Calculated properties

compound, symmetry, system, method, remark, result, lab value
LuBiO₃, No. 148, under 8 GPa, PBEsol, -, "frequency of the lowest Γ-point optical mode (negative values denote imaginary frequencies) 116.0 cm^-1; average high-frequency dielectric constant 5.921; n_avg (long-wavelength limit, mean over directions) 2.433; signed birefringence (nε − nω) -0.004", -
scheelite-type sodium bismuth double tungstate, No. 82, -, PBEsol, without LO-TO splitting, top zone-centre optical mode 898 cm^-1, "NaBiW2O8 (alloy, I41/a): highest zone-centre phonon 910 cm⁻¹ (Raman)"
ordered ZnS₀.₅Se₀.₂₅Te₀.₂₅, No. 121, -, OFR2, doubtful: it includes the strain energy of another functional's geometry, E_form -0.73 eV per atom, -
CoAg5, P4/mmm, -, EAM (force field), -, frequency of the lowest Γ-point optical mode (negative values denote imaginary frequencies) 58.50 cm^-1, -
ZrSSe, No. 164, -, LDA, -, volume per atom 22.1 Å^3/atom, -
MgHg3S4, P3m1, +6.75% shear strain between [1-100] and [0001], MACE-MPA-0 (machine-learned potential), without LO-TO splitting, top zone-centre optical mode 307 cm^-1, -
W₅Mo₄, No. 139, "biaxial ε∥ = -3%, (100) plane", r2SCAN, -, unit cell dimension c 3.067 angstrom; ρ_calc 15.82 g/cc; mean distance to the closest neighbouring atom 2.701 angstrom; shortest Mo–neighbor distance in the first coordination shell 2.700 angstrom; largest Mo–ligand distance in the first coordination shell 2.708 angstrom; out-of-plane strain ε⊥ for the (100) orientation 2.288 %, -
WNbS₂Se₂, No. 160, -, rVV10, -, frequency of the lowest Γ-point optical mode (negative values denote imaginary frequencies) 23.35 cm^-1, -
LuY₂N₃, No. 44, -, r2SCAN, -, volume per atom 17.7 Å^3/atom, -
Sc₂SnSb, No. 166, -, SevenNet-0 (machine-learned potential), doubtful: it relaxed to a cell whose proportions differ from the given one's by over 8%, volume per atom 25.2 Å^3/atom, -
hcp elemental cadmium, -, under 6 GPa, optB86b-vdW, "doubtful: the k-mesh, or the interpolation on it, may be too coarse", volume per atom 19.7 Å^3/atom, Cd (P63/mmc) at ambient pressure: volume 21.59 Å³/atom (diffraction)
LiPd₂Ni₉, No. 164, -, PBEsol, -, B0 194 GPa, -
Y₂LuCrO, No. 123, under 15 GPa, r²SCAN+rVV10, -, volume per atom 18.2 Å^3/atom, -
ordered In₀.₅Al₀.₅P, No. 156, -, PBEsol, without LO-TO splitting, top zone-centre optical mode 410 cm^-1, -
marcasite-type osmium diphosphide, -, -, M06, -, calculated energy band gap 2.13 eV, "optical gap 1.2 eV (ceramic, 298 K, diffuse reflectance)"
ZrSn₂Te₆, No. 12, -, rVV10, -, DOS near EF (about ±0.2 eV) 0.647 states/eV per atom, -